Simulation summary

Formula	Space group	System	Functional	Remark	Result	expt.
CrNi4	I4/m	-	LDA (VWN)	-	density of states within about 0.4 eV of the Fermi energy 1.357 states/eV per atom	-
monoclinic TaMoIr$_{10}$	C2/m	-	r²SCAN+rVV10	-	density of states within about 0.4 eV of the Fermi energy 0.621 states/eV per atom	-
Ba3Ti2S6	I4/mmm	+0.5% biaxial strain in the (001) plane	DFT (PBEsol)	-	density of states within about 0.4 eV of the Fermi energy 0.626 states/eV per atom; near-E$_F$ spin polarization 10.83 %; highest spin moment of any atom 0.125 μB; E$_{strain}$ 0.524 meV atom⁻¹; average in-plane normal stress (+ tensile, − compressive) 0.731 GPa	-
tetragonal ordered Mg$_{0.75}$Cd$_{0.125}$Zn$_{0.125}$Te	P4/mmm	-	r2SCAN meta-GGA	doubtful	density of states within about 0.4 eV of the Fermi energy 0.244 states/eV per atom	-
monoclinic Ti$_2$MoC$_2$	Cm	-	r2SCAN meta-GGA	-	density of states within about 0.4 eV of the Fermi energy 0.392 states/eV per atom; maximum zone-centre phonon frequency ω$_{max}$ of the modelled cell 704.6 cm^-1	-
SrIrZn2	Cm	-	DFT (PBEsol)	-	density of states within about 0.4 eV of the Fermi energy 0.485 states/eV per atom	-
monoclinic ordered As$_{0.5}$P$_{0.5}$Bi$_2$	Cm	-	rVV10	-	density of states within about 0.4 eV of the Fermi energy 0.195 states/eV per atom	-
Pd3Ag2AuO6	P2/m	-	DFT (PBEsol)	-	density of states within about 0.4 eV of the Fermi energy 0.355 states/eV per atom; Voigt–Reuss–Hill shear modulus 23.88 GPa; Hill-averaged Young's modulus 67.87 GPa; maximum zone-centre phonon frequency ω$_{max}$ of the modelled cell 602.2 cm^-1; PdAgO$_2$–PdAuO$_2$ mixing energy (Pmmm endmembers as reference) -18.84 meV atom⁻¹; Poisson's ratio (Hill) 0.421	-
orthorhombic TaTiCo	Ima2	-	WC	-	density of states within about 0.4 eV of the Fermi energy 1.196 states/eV per atom	-
orthorhombic ordered La$_2$GaAl$_2$Sn$_{0.5}$Ge$_{0.5}$	Imm2	-	HISS	-	density of states within about 0.4 eV of the Fermi energy 0.334 states/eV per atom	-
monoclinic CuPb$_2$As$_3$	Cc	+3% biaxial (010) strain at constant perpendicular cell length	DFT-LDA	-	density of states within about 0.4 eV of the Fermi energy 0.305 states/eV per atom; E$_{strain}$ 18.69 meV atom⁻¹; average in-plane normal stress (+ tensile, − compressive) 3.418 GPa	-
tetragonal MnAu$_2$	I4/mmm	-	DFT (PBEsol)	doubtful: it relaxed to a cell whose proportions differ from the given one's by over 8%	density of states within about 0.4 eV of the Fermi energy 0.332 states/eV per atom; near-E$_F$ spin polarization -5.31 %; highest spin moment of any atom 3.860 μB	ordered moment 3.6 μB (powder, for Mn, 0 K, neutron diffraction)
cubic ordered Al$_{0.25}$In$_{0.75}$Te	Pm$\bar{3}$m	-	HSE06 hybrid DFT	-	density of states within about 0.4 eV of the Fermi energy 0.394 states/eV per atom; maximum zone-centre phonon frequency ω$_{max}$ of the modelled cell 124.5 cm^-1; InTe–AlTe mixing energy (Fm$\bar{3}$m endmembers as reference) 31.18 meV atom⁻¹	-
tetragonal CoNi$_3$Ga$_4$Ge$_4$	I$\bar{4}$2m	uniaxially strained by -2.4% along [110]	DFT-LDA	-	density of states within about 0.4 eV of the Fermi energy 0.490 states/eV per atom	-
tetragonal ordered Nb$_{0.5}$Ta$_{0.5}$C	P4mm	-	HSE06 hybrid DFT	-	density of states within about 0.4 eV of the Fermi energy 0.255 states/eV per atom	-
trigonal NiPtSb$_2$	P$\bar{3}$m1	-	r2SCAN meta-GGA	-	density of states within about 0.4 eV of the Fermi energy 0.500 states/eV per atom	-